First-principles data

As<sub>2</sub>CsRbZn<sub>2</sub> (P-3m1) was studied in r2SCAN meta-GGA, where its volume equals 29.6 Å³/atom.

NbB2 (P63/mmc) was studied in r2SCAN meta-GGA, where its volume equals 9.9 Å³/atom.

MgO<sub>4</sub>Sn<sub>3</sub> (Amm2) was studied in DFT-LDA, where its mean electron effective mass equals 0.32 m_e.

CaMgSe<sub>2</sub> (R-3m) was studied in AM05, where its formation energy equals -1.68 eV/atom.

BaNi<sub>4</sub>Si<sub>4</sub>Sr<sub>3</sub> (I4mm) ((100) plane strained biaxially by +1.5%) was studied in r2SCAN meta-GGA, where its calculated band gap equals 0.00 eV.

Experimentally, KAuO2 (Pmmm) has a volume of 15.75 Å³/atom (diffraction). KAuO2 (C2/m) was studied in HSE06 hybrid DFT, where its volume equals 17.0 Å³/atom.

Within DFT (PBEsol), Cd<sub>2</sub>STe<sub>6</sub>Zn<sub>5</sub> (R3m) is found to have a formation energy of -0.40 eV/atom.

Within MACE-MPA-0 (machine-learned potential), SSeSr<sub>6</sub>Te<sub>4</sub> (C2/m) is found to have a volume of 35.0 Å³/atom.

LaPd<sub>4</sub>Pt (Cmmm) was studied in DFT (PBEsol), where its calculated band gap equals 0.00 eV.

Within DFT-LDA, MoN<sub>3</sub>W<sub>2</sub> (R32) is found to have a formation energy of -0.82 eV/atom.

Cu<sub>2</sub>Mg<sub>3</sub> (P-3m1) (same cell size and shape as Mg<sub>3</sub>Zn<sub>2</sub>) was studied in DFT (PBEsol), where its resistivity from phonons at 300 K (in the basal plane) equals 9.085 μΩ cm, its resistivity from phonons at 300 K (along c) equals 8.271 μΩ cm, its electron-phonon coupling constant λ equals 0.407 and its electrons' mean free path at 300 K equals 10.80 nm.

W4NbC5 (Amm2) was studied in r2SCAN meta-GGA, where its volume equals 10.6 Å³/atom.

La<sub>4</sub>N<sub>2</sub>S<sub>3</sub> (C2/c) was studied in r2SCAN meta-GGA, where its lattice constant a equals 13.00 Å, its lattice constant b equals 10.13 Å, its lattice constant c equals 6.499 Å, its density equals 5.277 g/cm³, its mean distance to the nearest neighbour equals 2.559 Å and its β of the conventional cell equals 90.67 °.

Pt2Ni2GeSi (P4mm) was studied in DFT (PBEsol), where its volume equals 13.0 Å³/atom.

Within DFT (PBEsol), hcp nickel (P6<sub>3</sub>/mmc) (remark: without LO-TO splitting) is found to have a highest zone-center phonon frequency of 307 cm-1.

Within r2SCAN meta-GGA, AlCo<sub>9</sub>Ga<sub>2</sub> (Immm) is found to have a net magnetic moment of 1.24 μB/atom.

Measurements on unstrained MgSiAs2 (I-42d) find an optical gap of 1.83 eV (at an unstated temperature). Within HSE06 hybrid DFT, chalcopyrite magnesium silicon arsenide (I-42d) (shear strain of +1.8% between the [001] and [100] directions) is found to have a calculated smallest direct gap of 1.792 eV.

Ba<sub>2</sub>IrNZn (P4/mmm) (uniaxial [110] strain of +1%) was studied in r2SCAN+SOC, where its calculated band gap equals 0.00 eV.

B4N3P (Pm) was studied in r2SCAN meta-GGA, where its volume equals 7.3 Å³/atom.

Within DFT (PBEsol), AuBaO<sub>4</sub> (P-1) (remark: doubtful: it relaxed to a cell whose proportions differ from the given one's by over 8%) is found to have a mean electron effective mass of 1.14 m_e.

Li2HgSiSe4 (I-42m) was studied in r2SCAN+SOC, where its mean electron effective mass equals 0.19 m_e.

Within SevenNet-0+D3(BJ) (machine-learned potential), OSSb<sub>2</sub>Se (C2/m) is found to have a bulk modulus of 32 GPa.

Cu<sub>2</sub>HgSSe<sub>3</sub>Si (Cm) was studied in DFT (PBEsol), where its lowest optical phonon at the zone centre (negative if imaginary) equals 34.24 cm⁻¹.

Within r2SCAN meta-GGA, Cu2ZnGeTe3S (Cm) (+3.6% uniaxial strain along [010]) is found to have a longest distance from S to its first shell of neighbours of 2.395 Å and a mean transverse strain of -1.026 %.